{"compound": "NbMo", "space_group": "Pm-3m", "system": "(110) surface, 11.3 Å film", "method": "PET-OMAD-S (machine-learned potential)", "surface energy σ [J m-2]": 2.70}
{"compound": "PtRhFeMg(110)", "space_group": "F-43m", "system": "8.6 Å film", "method": "HSE06 hybrid DFT", "work function [eV]": 4.38}
{"compound": "ordered Sn0.125Ge0.875Se0.125Te0.875", "space_group": "P1", "system": "neutral antisite selenium on the tellurium sublattice (SeTe) (site 6 of 7), 32-atom cell, from the pure elements", "method": "MACE-MPA-0 (machine-learned potential)", "E_form [eV]": -0.12}
{"compound": "Tl3U", "space_group": "Pm-3m", "lab value": "ordered moment = 1.6 μB (for U)", "method": "MVS", "near-Fermi-level density of states (DOS, window half-width ≈ 0.4 eV) [states/eV per atom]": 0.476, "maximum atom-resolved spin moment [μ_B]": 2.789}
{"compound": "MgCaBa3(001)", "space_group": "Cmcm", "system": "9.3 Å film", "method": "r²SCAN+SOC", "near-Fermi-level density of states (DOS, window half-width ≈ 0.2 eV) [states/eV per atom]": 1.538}
{"compound": "GaZn8Ni6(0001)", "space_group": "R-3", "system": "9.7 Å film", "method": "HSE12s", "calculated band gap [eV]": 0.00}
{"compound": "Ga2In4Te3Se3", "space_group": "P3m1", "system": "neutral antisite gallium on the selenium sublattice (GaSe) (site 2 of 3), 36-atom cell, from the pure elements", "method": "PET-OMat-S+D3(BJ) (machine-learned potential)", "E_form [eV]": 2.66}
{"compound": "Au12Ba", "space_group": "C2/m", "system": "indium at the gold position (InAu) (site 2 of 3), 1 in 24", "method": "DFT (PBEsol)", "near-Fermi-level density of states (DOS, window half-width ≈ 0.4 eV) [states/eV per atom]": 0.273}
{"compound": "BaSrPBr", "space_group": "R3m", "system": "(11-20) surface, 9.0 Å film", "method": "r2SCAN meta-GGA", "electron affinity (EA) [eV]": 1.75}
{"compound": "BiTlAg2Cl6", "space_group": "R3", "system": "neutral missing silver atom (VAg) (site 2 of 2), 30-atom cell", "method": "DFT (PBEsol)", "remark": "doubtful", "M_tot per cell [μ_B]": 0.332, "maximum atom-resolved spin moment [μ_B]": 0.043}
{"compound": "Hf3Si2", "space_group": "P4/mbm", "lab value": "a = 6.988, c = 3.675 Å (X-ray diffraction)", "method": "r2SCAN meta-GGA", "cell length a [Å]": 7.001, "c [Å]": 3.660}
{"compound": "Pb2CN2Br2", "space_group": "C2/m", "method": "r2SCAN meta-GGA", "D_calc [g/cm³]": 6.214, "average nearest-neighbor distance [Å]": 2.120, "cell length a [Å]": 9.885, "lattice constant b [Å]": 4.233, "c [Å]": 7.906, "angle β between the conventional lattice vectors a and c [deg]": 97.03}
{"compound": "ordered TaMoS2.5Se1.5", "space_group": "P3m1", "system": "antimony at the tantalum position (SbTa) (next to 3 S and 3 Se), 1 in 6", "method": "MS1", "near-Fermi-level density of states (DOS, window half-width ≈ 0.4 eV) [states/eV per atom]": 0.321}
{"compound": "RuIr2Cu2Al4", "space_group": "I-4m2", "method": "DFT (PBEsol)", "near-Fermi-level density of states (DOS, window half-width ≈ 0.2 eV) [states/eV per atom]": 0.721, "G_Hill [GPa]": 24.14, "Young's modulus (Voigt–Reuss–Hill average) [GPa]": 68.74, "elastic constant C11 [GPa]": 186.7, "elastic constant C12 [GPa]": 123.2, "elastic constant C13 [GPa]": 134.6}
{"compound": "VBaO2H", "space_group": "Pmmm", "system": "fluorine at the oxygen position (F_O), 1 in 12", "method": "r2SCAN meta-GGA", "remark": "doubtful: it includes the strain energy of another functional's geometry", "substitution energy E_sub [eV]": -0.47}
{"compound": "Al4CoRhIr2", "space_group": "R-3m", "method": "vdW-DF3-opt2", "near-Fermi-level density of states (DOS, window half-width ≈ 0.4 eV) [states/eV per atom]": 0.375}